With LAK, we obtain for Th2N2Se [P-3m1] (+2% uniaxial strain along [1-100]) a volume per atom of 21.2 Å³ per atom.
With DFT-r2SCAN, we obtain for SrCaO2 [R-3m] an electron band mass of 0.54 m0.
In the lab, unstrained In2O3 (R-3c) shows a volume of 12.61 Å³/atom (diffraction). Calculations on Rh2O3(II)-type In2O3 (+3% (010) biaxial strain) with DFT-r2SCAN yield a volume per atom of 12.8 Å³ per atom.
Calculations on VAu [P4/nmm] (using the TiAu cell parameters) with HISS yield a computed E_g of 0.00 eV.
With DFT-r2SCAN, we obtain for B3AlP3As [Amm2] a computed direct band gap of 0.460 eV.
With r2SCAN+D3(BJ), we obtain for Bi3AsSe6 [R3m] a minimum optical phonon frequency ω_min at the Γ point (imaginary modes negative) of -28.61 cm⁻¹.
Calculations on Co4Si [I4/m] (-1.5% [001] uniaxial strain) with DFT-r2SCAN yield a unit-cell parameter a of 5.516 angstrom, a unit cell dimension c of 3.542 angstrom, a calculated density of 8.128 g/cm^3, a mean nearest-neighbour distance of 2.451 angstrom, a shortest Co–neighbor distance in the first coordination shell of 2.451 angstrom and a longest Co–X distance (X = first-shell neighbor) of 2.497 angstrom.
Calculations on Pt5S3Se5Te2 [P3m1] (at 8 GPa) with rVV10 yield a volume per atom of 19.5 Å³ per atom.